Simulation summary

Hg₂Pt₃Se₂ (R-3m) was studied in a Pourbaix diagram (r2SCAN, with tabulated energies of ions and oxides), where its fraction of atoms, not counting oxygen and hydrogen, that pass into solution or the gas phase at pH 1 and a potential of 0.8 V equals 29 %, its volume ratio of oxygen-containing solid products to the parent phase at pH 1 and 0.8 V equals 0.0 and its ΔG_pbx (pH 1, 0.8 V) equals 0.03 eV per atom.
Within HSE06 with spin-orbit coupling, Th₂COTe (I-4m2) is found to have a spin splitting at the bottom of the conduction band with the HSE06 hybrid functional of 0.000 meV, a coefficient of the k-linear term in the conduction-band-edge spin splitting calculated with HSE06 of 0.01 eV Å, a HSE06 Rashba fraction of the CBM spin texture of 0.00 %, a valley splitting Δv of the valence band edge at the HSE06 level of 0.000 meV and a direct–fundamental bandgap difference ΔEg in HSE06 with SOC of 0.11 eV.
The (110) surface of Co7Rh (Fm-3m) was studied in r²SCAN, where its surface energy γ equals 2.5 J m-2.
Experiment gives Ir3Ti (Pm-3m) a volume of 14.21 Å³/atom (diffraction). Ir₃Ti (R-3m) was studied in r²SCAN, where its V/N equals 15 Å³ per atom.
Fe4CoNiPd2Al8 (P3m1) was studied in r2SCAN+rVV10, where its enthalpy of formation equals -0.4 eV per atom.
In₁₂P₁₀S₃ (R3) was studied in r2SCAN+rVV10, where its V/N equals 26 Å³ per atom.
In₂TeS₄ (I4/m) was studied in r2SCAN+rVV10, where its net magnetic moment μ equals 0.0 μB per atom.
Within r2SCAN+U, GaNi₂O₄ (Fd-3m) is found to have a volumetric mass density of 6.00 g/cc and a density of states at the Fermi level of 0.385 per eV per atom.
TiGaBa₃N₄ (P-1) was studied in r²SCAN, where its theoretical band-gap energy equals 0.2 eV.
Within r²SCAN, the (01-11) surface of Fe2TaAl (P3m1) is found to have a surface energy γ of 2.5 J m-2.
Within r²SCAN, kagome FeSn (P6/mmm) is found to have a μ_0M (r2SCAN) of 0.77 T, a magnetocrystalline anisotropy field from self-consistent r2SCAN calculations of -2.0 T, a theoretical maximum BH product from self-consistent r2SCAN calculations of 0 kJ/m³ and a magnetic hardness parameter κ (self-consistent r2SCAN) of 0.00.
GeRuO4 (P21/c) was studied in HSE, where its theoretical smallest direct band-gap energy Eg,dir equals 2.45 eV.
Within HSE, Ba2LaPaO6 (Fm-3m) is found to have a theoretical smallest direct band-gap energy Eg,dir of 5.02 eV.
In₂GeSe₂ (R3m) was studied in r2SCAN+rVV10, where its volumetric mass density equals 5.43 g/cc, its signed distance to the hull of all other phases (positive above) equals 4 meV/atom and its cohesive energy equals 3.47 eV per atom.
Bi₂AgTe₄ (R-3m) was studied in r²SCAN, where its volumetric mass density equals 7.00 g/cc, its signed distance to the hull of all other phases (positive above) equals 27 meV/atom, its cohesive energy equals 2.55 eV per atom and its density of states at the Fermi level equals 0.17 per eV per atom.
NiFe₃P₂ (Pmc2₁) was studied in r²SCAN, where its maximum local moment m_max equals 2.16 μB, its Js equals 0.77 T, its abs(P(EF)) equals 43 % and its min(E_non-FM) − EFM equals 5 meV per magnetic atom.
Within r²SCAN, NbTiMg₂O₅N (P-1) is found to have a V/N of 11 Å³ per atom.
TiCu₂NaTe₃ (R3m) was studied in r²SCAN (remark: the magnetic order is undecided), where its maximum local moment m_max equals 1.18 μB, its Js equals 0.00 T and its abs(P(EF)) equals 0.00 %.
In the lab, InSb (F-43m) shows a band gap of 0.17 eV (298 K, direct) and a band gap of 0.17 eV (ZnS type, 298 K). Within r2SCAN+rVV10, InSb-I is found to have a theoretical smallest direct band-gap energy Eg,dir of 0.11 eV and a theoretical band gap with SOC of 0.00 eV.
Within r²SCAN, Cr₇Ge (C2/m) is found to have a signed distance to the hull of all other phases (positive above) of 20 meV/atom and a density of states at the Fermi level of 0.44 per eV per atom.
Within r2SCAN+rVV10, Cu₃Ti₃Sb₄ (R-3m) is found to have a net magnetic moment μ of 0.0 μB per atom.
ScTiPt2 (Cm) was studied in r²SCAN, where its enthalpy of formation equals -1.2 eV per atom.
Within r2SCAN+U, pyrochlore V₂Lu₂O₇ is found to have an enthalpy of formation of -3.2 eV per atom.
Within r2SCAN+rVV10, BeGe2P2 (I41/amd) is found to have a V/N of 18 Å³ per atom.
GaO (Pnnm) was studied in r2SCAN+rVV10, where its V/N equals 15 Å³ per atom.
Within HSE, AlInMnSe₄ (I-4) is found to have a theoretical smallest direct band-gap energy Eg,dir of 2.58 eV.
B3 BeS was studied in diffusion Monte Carlo on cohesion (with LDA's fixed nodes, against r2SCAN), where its DMC correction to the cohesive energy equals -0.20 eV per atom.
BaYAuTeSe2 (C2/m) was studied in r2SCAN+rVV10, where its net magnetic moment μ equals 0.0 μB per atom.
MnCo₂ZnO₄ (Pm) was studied in r2SCAN+U, where its volumetric mass density equals 5.12 g/cc and its signed distance to the hull of all other phases (positive above) equals 16 meV/atom.
Within HSE, AlMg₂CuTe₄ (I-42m) is found to have a theoretical smallest direct band-gap energy Eg,dir of 2.54 eV.
GaMnZnCuO₄ (I-4) was studied in HSEsol, where its theoretical band-gap energy equals 0.7 eV.
PtMn₂ (Cmcm) was studied in r²SCAN, where its enthalpy of formation equals -0.6 eV per atom.